Computed values

We ran HSE on Ti$_5$Co [P4/mmm] and found that its spin polarization ratio near the Fermi energy is 3.28 % and its largest atomic spin magnetic moment is 1.638 Bohr magnetons. When PtRh$_4$Au$_4$ [I4/mmm] is calculated with BEEF-vdW, the spin polarization ratio near the Fermi energy is -23.15 %, the largest atomic spin magnetic moment is 0.845 Bohr magnetons and the ΔE$_{mix}$ vs. I4/mmm Pt$_5$Au$_4$ and I4/mmm Rh$_5$Au$_4$ is -5.533 meV per atom. We ran GGA-PBEsol on CaCo$_3$SnGe [P$\bar{6}$m2] (lattice fixed to that of CaRh$_3$SnGe) (remark: doubtful) and found that its spin polarization ratio near the Fermi energy is -42.43 %. We ran GGA-PBEsol on Au$_2$CrO$_2$ [P$\bar{3}$m1] (lattice fixed to that of Ag$_2$CrO$_2$) and found that its spin polarization ratio near the Fermi energy is 86.78 % and its largest atomic spin magnetic moment is 2.296 Bohr magnetons. We ran HSE on FeIr$_7$ [Fm$\bar{3}$m] (remark: not the ground state) and found that its spin polarization ratio near the Fermi energy is -1.94 % and its largest atomic spin magnetic moment is 3.740 Bohr magnetons. We ran r²SCAN on NiPd5 [P-62m] and found that its spin polarization ratio near the Fermi energy is -67.78 %. We ran HSE on BaMnFeP$_2$ [I$\bar{4}$m2] (remark: doubtful) and found that its spin polarization ratio near the Fermi energy is 53.10 %. When Ta$_2$NbVS$_8$ [Pmm2] is calculated with r2SCAN+D3(BJ) (remark: doubtful), the spin polarization ratio near the Fermi energy is 8.72 %. When CaFeF$_6$ [R$\bar{3}$] is calculated with SOGGA11, the spin polarization ratio near the Fermi energy is -100 % and the largest atomic spin magnetic moment is 1.699 Bohr magnetons. We ran r²SCAN on CoPt$_8$ [I4/mmm] (pressurized to 15 GPa) and found that its spin polarization ratio near the Fermi energy is -18.45 %. When YTiAu$_2$Ge$_2$ [P3m1] is calculated with GGA-PBEsol (remark: doubtful), the spin polarization ratio near the Fermi energy is 28.41 %. When FeMn3Al2 [P4/mmm] is calculated with GGA-PBEsol (remark: doubtful: two programs disagree under PBEsol), the spin polarization ratio near the Fermi energy is -8.55 %. We ran r²SCAN on MgY$_2$Cu [P4mm] (lattice fixed to that of MgY$_2$Ag) and found that its spin polarization ratio near the Fermi energy is 23.60 %. We ran MS1 on PrMn2Ge2 [I4/mmm] and found that its spin polarization ratio near the Fermi energy is 21.60 % and its largest atomic spin magnetic moment is 2.350 Bohr magnetons. In experiments on PrMn2Ge2 (I4/mmm), the ordered moment is 2.8 μB (for Mn, 2 K, neutron diffraction). When NiF$_3$ [R$\bar{3}$c] (lattice fixed to that of PdF$_3$) is calculated with rMS-RPBEl (remark: doubtful), the spin polarization ratio near the Fermi energy is 83.37 %. We ran TPSS on MnPd$_7$ [Fm$\bar{3}$m] (remark: not the ground state; doubtful) and found that its spin polarization ratio near the Fermi energy is -20.04 %. When Na2TiCrS4 [P2/m] (on the lattice of Na2TiCrSe4) is calculated with WC, the spin polarization ratio near the Fermi energy is 99.77 % and the largest atomic spin magnetic moment is 3.360 Bohr magnetons. We ran HSE on MnGa2In6 [P-62m] (remark: doubtful) and found that its spin polarization ratio near the Fermi energy is -21.97 %. When Eu$_2$Co$_4$AsP$_3$ [Amm2] is calculated with GGA-PBEsol, the spin polarization ratio near the Fermi energy is 59.30 %, the G$_{Hill}$ is 76.59 GPa, the modulus of elasticity (Hill average) is 186.0 GPa, the largest atomic spin magnetic moment is 6.622 Bohr magnetons, the Poisson's ratio ν$_H$ in the Hill approximation is 0.214 and the polycrystalline P-wave velocity is 5.102 km/s. We ran r²SCAN on CoPd7 [Fm-3m] and found that its spin polarization ratio near the Fermi energy is -45.89 %, its G$_{Hill}$ is 66.06 GPa, its modulus of elasticity (Hill average) is 176.8 GPa, its stiffness matrix element C11 is 237.2 GPa, its stiffness matrix element C12 is 154.1 GPa and its stiffness matrix element C44 is 90.14 GPa. We ran GGA-PBEsol on Mn2FeAl [P4/mmm] and found that its spin polarization ratio near the Fermi energy is 9.42 %, its highest phonon frequency at q = 0 for the cell used in the calculation is 434.3 cm⁻¹ and its largest atomic spin magnetic moment is 1.816 Bohr magnetons. When Ag$_3$PdNi [P2/m] is calculated with GGA-PBEsol (remark: doubtful), the spin polarization ratio near the Fermi energy is -11.70 %. We ran r²SCAN on HfVNi$_2$Ge$_4$ [P4mm] and found that its spin polarization ratio near the Fermi energy is -33.24 % and its largest atomic spin magnetic moment is 0.953 Bohr magnetons. We ran GGA-PBEsol on CePt$_5$ [P6/mmm] and found that its spin polarization ratio near the Fermi energy is 43.61 % and its largest atomic spin magnetic moment is 0.391 Bohr magnetons.